First-principles data

According to PET-OMAD-S (machine-learned potential), MgTlInSnS4 (space group I222) has a formation energy of -0.61 eV per atom.
At the DFT (r2SCAN) level, manganese tin sulfide (Mn₂SnS₄) (space group Cmmm) shows a lowest optical phonon at the zone centre (negative if imaginary) of 74.70 cm⁻¹.
At the DFT (PBEsol) level, cesium sodium indium bromide (Cs₂NaInBr₄) (space group P2/m) shows a transverse speed of sound in a polycrystal of 1.280 km/s and an elastic Debye temperature of 127.1 K.
At the DFT (r2SCAN) level, cesium tin cadmium telluride (Cs₂SnCd₂Te₄) (space group C2/m) shows an electron effective mass of 0.34 electron masses.
At the rSCAN level, calcium rhodium silver nitride (Ca₂RhAgN) (space group P4/mmm) shows a density of states within about 0.4 eV of the Fermi level of 0.364 states/eV per atom.
According to DFT (r2SCAN), CV₂ (space group P-3m1) (uniaxially strained by -2.4% along [11-20]) has a volume of 10.6 Å³ per atom. Measurements on unstrained CV2 (Pbcn) find a volume of 10.99 Å³/atom (diffraction).
According to DFT (PBEsol), ordered GaAs₀.₂₅P₀.₇₅ (space group P-43m) has a calculated band gap of 1.16 eV. In the lab, GaAs0.25P0.75 (alloy, F-43m) shows a band gap of 2.12 eV (300 K, indirect, single-crystal epitaxial film, optical measurement).
According to r²SCAN+D3(BJ), HfNbSnS6 (space group R3) has a density of states within about 0.2 eV of the Fermi level of 0.232 states/eV per atom.
At the DFT (PBEsol) level, ordered Ga₀.₂Al₀.₈As (space group Imm2) (remark: doubtful) shows an electron effective mass of 0.32 electron masses.
According to WC, rock-salt TiN (-2.4% (111) biaxial strain) has a density of states within about 0.2 eV of the Fermi level of 0.398 states/eV per atom and a mean Fermi velocity of 7.282 10⁵ m/s.
According to rVV10, HfV₂SSe₅ (space group P3m1) has a density of states within about 0.2 eV of the Fermi level of 0.446 states/eV per atom, a spin polarisation near the Fermi level of 75.30 % and a largest spin moment on one atom of 1.205 μB.
At the r²SCAN+D3(BJ) level, hafnium vanadium carbide (Hf₂VC) (space group P6₃/mmc) shows a magnetic moment of 0.39 μB per atom.
According to LAK, ordered MgSe₀.₄Te₀.₆ (space group R3m) (remark: doubtful: it includes the strain energy of another functional's geometry) has a formation energy of -1.12 eV per atom.
According to optB88-vdW, intermetallic MoRuAg (space group I4mm) has a volume of 16.3 Å³ per atom.
According to rVV10, WSSe (space group P-6m2) (+1.2% shear, axes [1-100] and [0001]) has an energy relative to the unstrained cell of 0.130 meV/atom and a shear stress of 0.174 GPa.
According to DFT (r2SCAN), cesium palladium telluride (Cs₂PdTe₂) (space group Immm) has a formation energy of -0.98 eV per atom.